DFT results

Crystal; Space group; System; measured; Method; Remark; Calculated band gap [eV]
MnNbZn₄; F-43m; -; -; TASK; -; 0.00
scheelite-type CaMoO4; I41/a; -; band gap = 4.5 eV (tetragonal scheelite, single crystal, optical absorption); HSE06@PBE; -; 5.22
B₇As₃Sb₄; R3; -; -; HSE06 hybrid DFT; -; 1.52
UCr₂; Fd-3m; -; -; DFT-LDA; -; 0.00
La₄AsSe₇; P-4m2; at the lattice parameters of La₄AsTe₇; -; HISS; -; 0.00
SnGeSeTe; R-3m; R-3m chemical order, 38% hetero-pairs; -; DFT (PBEsol); doubtful: the cells may differ in a second way, such as a distortion that only some of them made, so their differences needn't come from the stated change; 0.00
PdSe₂F₂; P-1; -; -; TASK; -; 0.59
BaCa5O6; C2/m; +3% biaxial strain in the (001) plane; -; DFT (PBEsol); -; 3.14
CuZn₇; Fm-3m; -; -; WC; -; 0.00
SrCuO2; Cmcm; -2% uniaxial strain along [010]; SrCuO2 (Cmcm): optical gap = 1.42 eV (roughly, for light polarised along the Cu–O chains, at 300 K, by optical absorption and photoreflectance, on a single crystal); r2SCAN+rVV10; -; 0.00
Na₂O; P6₃/mmc; -; -; HSE06 hybrid DFT; doubtful: it relaxed to a cell whose proportions differ from the given one's by over 8%; 1.60
Pb2SnZrO6; P4/mmm; -; -; r2SCAN meta-GGA; -; 2.87
RbCuGaF₆; P312; -; -; HSE06 hybrid DFT; -; 0.00
HfTa₄C₃N; Cm; uniaxial [100] strain of +0.5%; -; TPSS; -; 0.00
In₄B₂P₅Sb; P3m1; -; -; HSE06 hybrid DFT; -; 0.00
Cu2ZnGeS4; Ama2; +1.5% biaxial strain in the (100) plane, other dimensions held; unstrained Cu2ZnGeS4 (phase not stated): band gap = 2.04 eV; HSE06 hybrid DFT; -; 0.00
C₂H₈FN₄O₄P; Cc; uniaxial ε_[001] = -2.4%, ε⊥ = 0; -; HSE06+D3; -; 6.64
LaScOSe₂; P4/nmm; -; -; HSE06 hybrid DFT; -; 0.83
SnO2; Fd-3m; +1.5% shear strain between [110] and [001]; unstrained SnO2 (rutile, P42/mnm): band gap = 3.8 eV (powder, UV-vis-NIR diffuse reflectance); GLLB-SC; -; 4.46
Ba₂La₂O₅; P2₁/c; -; -; HSE06 hybrid DFT; -; 5.36
Ba2PdS; R-3m; -; -; rMS-RPBEl; -; 1.09
Rh; Fm-3m; +2% biaxial strain parallel to (110), zero out-of-plane strain; unstrained Rh (Fm-3m): band gap = 0 eV (a metal, no gap); HISS; -; 0.00
Eu₂HgSeTe₂; I4/mmm; -; -; HSE06 hybrid DFT; doubtful: it relaxed to a cell whose proportions differ from the given one's by over 8%; 0.27
SrTa7O9; P4/mmm; -; -; DFT (PBEsol); -; 0.00
TaWMo₂C₄; P3m1; +1% (0001) biaxial strain; -; DFT (PBEsol); -; 0.00
CsO₂Cl; Cmcm; +1.5% (100) biaxial strain; -; HSE06 hybrid DFT; -; 4.40
Mn₂Pd₃Ag₄Au₂; C2/m; ferromagnetically ordered; -; HSE06 hybrid DFT; -; 0.00
In₂GaAlSe₄; I-4; -; -; HSE06 hybrid DFT; -; 1.96
WO₃; P2₁/c; -; WO3 (monoclinic, P21/c): band gap = 2.8 eV; DFT (PBEsol); -; 1.65
InGaSbAs; Cm; at 1 GPa; -; DFT (PBEsol); -; 0.00
La6BiSbSe6; Cm; -; -; HSE06 hybrid DFT; -; 1.34
PdS₅; C2/m; -; -; MN12-SX; -; 1.17